{"compound": "BaSrCr2O6", "space_group": "Fm-3m, cubic", "system": "using the BaSrMo2O6 cell parameters", "method": "DFT (PBEsol)", "magnetization M [Bohr magnetons per atom]": 0.4}
{"compound": "cubic Ba2BiTaO6", "space_group": "Fm-3m, cubic", "method": "revPBE", "remark": "doubtful: it includes the strain energy of another functional's geometry", "energy relative to the C2/m phase [meV atom⁻¹]": 14.01}
{"compound": "manganese distannide (MnSn2)", "space_group": "I4/mcm, tetragonal", "method": "DFT (PBEsol)", "enthalpy of formation [eV per atom]": -0.1, "observed": "formation enthalpy = -27.4 kJ/mol, or -0.0947 eV/atom (tetragonal, 298 K)"}
{"compound": "Li2Ni3NbO8", "space_group": "P63mc, hexagonal", "system": "(0001)-plane biaxial strain: -1.5%", "method": "SevenNet-l3i5 (machine-learned potential)", "strain energy [meV atom⁻¹]": 2.686, "average in-plane stress (tensile positive) [GPa]": -2.802}
{"compound": "rutile tin(IV) oxide", "space_group": "P42/mnm, tetragonal", "method": "optB88-vdW", "C33 [GPa]": 350.9, "C44 [GPa]": 82.87, "νH": 0.280, "observed": "C33 = 449 GPa (single crystal, ultrasonic pulse superposition), C44 = 103.1 GPa (cassiterite (rutile structure), 298 K), Poisson's ratio = 0.29 (single crystal, Voigt-Reuss-Hill average of ultrasonic elastic constants)"}
{"compound": "Co20Al3B6", "space_group": "Fm-3m, cubic", "method": "DFT (PBE)", "lattice constant a [Å]": 10.45}
{"compound": "Hg2GeSe4", "space_group": "I-4", "system": "+1% biaxial strain in the (100) plane", "method": "r2SCAN meta-GGA", "lattice parameter c [Å]": 11.60, "ρ_calc [g/cm^3]": 6.816, "mean nearest-neighbour distance [Å]": 2.473, "minimum first-shell distance around Ge [Å]": 2.382, "maximum first-shell Ge–neighbour separation r_max [Å]": 2.384, "out-of-plane strain normal to (100) [%]": -1.111, "observed": "unstrained Hg2GeSe4 (low-temperature tetragonal, I-4): a = 5.679, c = 11.258 Å (298 K), density = 7.231 g/cm³ (calculated from lattice parameters, X-ray)"}
{"compound": "SrZrO3", "space_group": "Pnma", "method": "rev-vdW-DF2", "cell volume per atom [Å³ per atom]": 14, "observed": "volume = 13.79 Å³/atom (diffraction)"}
{"compound": "PbGeTi2O6", "space_group": "I4mm, tetragonal", "system": "(001)-plane biaxial strain: -2%", "method": "DFT (PBE)", "cell volume per atom [Å³ per atom]": 14}
{"compound": "tetragonal zirconium oxide", "system": "biaxially strained by +3.6% in the (001) plane, cell otherwise fixed", "method": "SevenNet-l3i5 (machine-learned potential)", "strain energy [meV atom⁻¹]": 49.91, "average in-plane stress (tensile positive) [GPa]": 17.77}
{"compound": "SnSrTiZrO6", "space_group": "F-43m, cubic", "method": "HSE06 hybrid DFT", "theoretical direct band gap [eV]": 4.014}
{"compound": "TiYO3", "space_group": "P3m1, trigonal", "method": "revPBE", "density of states within about 0.2 eV of the Fermi energy [states/eV per atom]": 0.373, "spin polarization ratio near the Fermi energy [%]": 95.06, "highest spin magnetic moment among all atomic sites [μ_B]": 0.805, "observed": "TiYO3 (Pnma): ordered moment = 0.753 μB (for Ti, 2 K, neutron powder diffraction)"}
{"compound": "Ga2AlP2As", "space_group": "P3m1, trigonal", "method": "DFT (PBEsol)", "enthalpy of formation [eV per atom]": -0.4}
{"compound": "HfZr3O8", "space_group": "C222, orthorhombic", "method": "DFT-LDA", "shear modulus (VRH average) [GPa]": 39.53, "Young's modulus (Voigt–Reuss–Hill average) [GPa]": 111.2, "νH": 0.406, "isotropic aggregate VP [km s⁻¹]": 6.566, "polycrystalline transverse sound velocity [km s⁻¹]": 2.611}
{"compound": "CrCo3Tl2Se4", "space_group": "P-4m2, tetragonal", "method": "rev-vdW-DF2", "remark": "doubtful", "lattice constant a [Å]": 3.854, "lattice parameter c [Å]": 13.62, "ρ_calc [g/cm^3]": 7.825, "mean nearest-neighbour distance [Å]": 2.548}
{"compound": "disilicon dinitride oxide (Si2N2O)", "space_group": "Cmc21, orthorhombic", "system": "-2.4% uniaxial strain parallel to [010]", "method": "DFT (PBE)", "min. optical phonon freq. at Γ (imag. as negative) [cm⁻¹]": 189.2, "average high-frequency dielectric constant": 3.378, "n_avg (long-wavelength limit, mean over directions)": 1.838, "observed": "unstrained Si2N2O (sinoite, Cmc21): refractive index = 1.85 (at 589 nm, greatest principal value)"}